Computed values

MnCu2GeS4 (Pmn2_1, No. 31) | HSE06 | largest atomic moment 4.32 μB | magnetisation 0.00 T | lead of parallel spins over the best other order -4 meV per magnetic atom; vs experiment: ordered moment = 4.3 μB (for Mn, neutron diffraction)
RbKS (Pnma) | HSE06 | calculated band gap 3.4 eV
NaK2OBr(210) slab (P4/mmm, No. 123) | r²SCAN | surface energy 0.4 J/m²
Co4Ga3Ge (cobalt gallium germanide) (Im-3m, No. 229) | r²SCAN (remark: not an altermagnet) | spin polarisation of a current along its best direction 0.00 % | largest altermagnetic splitting 0.00 eV | mean altermagnetic splitting 0.000 eV
Sc12Ni5Bi (Immm) | r²SCAN | formation energy -0.4 eV per atom
gudmundite (FeSbS) | r²SCAN (remark: the crystal is unstable) | energy to give off solid S 0.76 eV per S atom
RbV5Se8 (rubidium vanadium selenide) (C2/m, No. 12) | PBEsol+DMFT at 600 K with a fixed double counting | magnetic ions' share of the states at the poorer edge of the gap by DMFT, taken as 0 if there is no gap or a wide band sets it 0.00 %
intermetallic LuMn5Al7 (Imm2, No. 44) | r²SCAN | volume 15 Å³ per atom